Simulation summary

ZrSnO4 in Cmmm by DFT-LDA -> calculated energy gap 2.23 eV
In8P3As5 in Amm2, no. 38, Amm2 order with 54% unlike pairs by r2SCAN meta-GGA -> density 5.245 g/cm³, mean nearest-neighbour (NN) spacing 2.594 Å, a 4.265 Å, b 17.06 Å, c-axis length 12.06 Å
Al3AuLi2O6 in C2/m, no. 12 by PW91 -> electron effective mass m* 0.71 m0
MoSSe in P-6m2, no. 187 by PBE0 -> calculated energy gap 1.76 eV [experiment: MoSSe (P3m1): optical gap 1.68 eV (film, 1 layer, photoluminescence)]